1. Se in Pm-3m: PBE+D3(BJ) V/N 21.7 Å3/atom; vs experiment: Se (P21/c): volume = 29.25 Å³/atom (150 K, diffraction)
2. octalithium stannate (Li₈SnO₆) in R3̄: SevenNet-l3i5 (machine-learned potential) V/N 9.1 Å3/atom; vs experiment: volume = 8.77 Å³/atom (diffraction)
3. zirconium molybdenum indium telluride (Zr₂Mo₂InTe₈) in Imm2, -0.5% isotropic strain within the (001) plane: MACE-MPA-0 (machine-learned potential) V/N 28.6 Å3/atom
4. rutile NbO2 in P42/mnm, at 6 GPa: DFT-PBEsol V/N 11.4 Å3/atom; vs experiment: NbO2 (I41/a) at ambient pressure: volume = 11.72 Å³/atom (diffraction)
5. ordered Sn₀.₇₅Si₀.₂₅O₂ in C2: DFT-PBEsol V/N 12.8 Å3/atom
6. PtCoO2 in R-3m, at 3 GPa: PET-MAD-S 1.6 (machine-learned potential) V/N 10.1 Å3/atom
7. NaSbTe₂ in P4/mmm: DFT-PBE V/N 31.4 Å3/atom
8. TaRuCo₂ intermetallic in P4/mmm: DFT-PBE V/N 13.0 Å3/atom
9. TaNbP2 in Imm2, -1% biaxial strain in the (010) plane: DFT-PBEsol V/N 15.3 Å3/atom
10. cobalt chromate (CoCrO₄) in Cmcm, +0.8% isotropic strain within the (010) plane: DFT-PBE V/N 11.9 Å3/atom; vs experiment: unstrained CoCrO4 (Cmcm): volume = 11.92 Å³/atom (diffraction)
11. gold indium telluride (AuInTe₂) in I4/mcm: DFT-PBE V/N 27.1 Å3/atom
12. ZnTe in F-43m, +1% biaxial strain in the (111) plane: DFT-PBE V/N 29.9 Å3/atom; vs experiment: unstrained ZnTe (F-43m): volume = 28.08 Å³/atom (diffraction)